Calculated properties

We ran DFT-HSE06 on Zr2Ti2Ru3N7 (space group R3m) (-0.5% biaxial strain in the (0001) plane) and found that its theoretical band gap is 0.00 eV. We ran DD-r2SCANH on carbon dioxide (space group R-3m) and found that its theoretical band gap is 12.03 eV. When Y2W (space group I4/mmm) is calculated with DFT (LDA), the theoretical band gap is 0.00 eV. We ran PBEsol+D3(BJ) on CsRb2I3Br6 (space group C2/m) and found that its theoretical band gap is 1.38 eV. We ran r2SCANh on C34H28N4 (space group C2/m) (at 6 GPa) and found that its theoretical band gap is 1.50 eV. When C28H20F4N6 (space group P2_1/m) is calculated with DFT (LDA) (remark: doubtful: so small a gap may close between the k-points), the theoretical band gap is 0.02 eV. As measured, it has an optical gap of 0.81 eV (optical charge-transfer band). We ran DFT-PBEsol on Ni2Al3 (space group I4/mmm) (+1.2% uniaxial strain along [100]) and found that its theoretical band gap is 0.00 eV. We ran HISS on ordered Sc4Pt2CuZn0.5Cd0.5 (space group P2/m) (-1.6% biaxial strain in the (001) plane) and found that its theoretical band gap is 0.00 eV.